NdO (Fm-3m) / GGA-PBEsol (remark: doubtful) / average DOS within approximately ±0.2 eV of the Fermi level: 2.960 states/eV per atom / spin polarization ratio near the Fermi energy: 90.85 %
TiZr₂SnS₈ (C2/m) / PET-OMat-S (machine-learned potential) / incompressibility: 40 GPa
BaTeO₃ (P2₁/m) / HSE06@PBE / calculated minimum vertical band gap: 3.885 eV; vs experimental value: smallest direct gap = 3.8 eV (powder, diffuse reflectance)
CuPt-ordered Al₀.₅Ga₀.₅As (112̄0), 10.0 Å thick layer / GGA-PBEsol / surface energy σ: 0.76 J/m²
BeZn₅ (R32) / GGA-PBEsol / average DOS within approximately ±0.4 eV of the Fermi level: 0.191 states/eV per atom / orientationally averaged unscreened plasma frequency: 8.506 eV / free-carrier plasma energy in the ab plane: 6.892 eV / intraband plasma energy for polarisation parallel to the c axis: 11.05 eV / directionally averaged resistivity–mean free path product: 10.04 10⁻¹⁶ Ω m² / ρλ figure of merit for basal-plane transport: 14.21 10⁻¹⁶ Ω m²
TiVO₄ (Pmn2₁) / PBEsol+U / largest local magnetic moment (spin contribution): 0.974 μB
Si5CGe4 (R3m), (11-20) surface, 5.6 Å film / DFT-LDA (remark: doubtful: it includes the strain energy of another functional's geometry) / surface energy σ: 0.98 J/m²
NaMnH₄ (010) (Cmmm), 10.2 Å thick layer / GGA-PBE / net magnetization: 0.48 Bohr magnetons per atom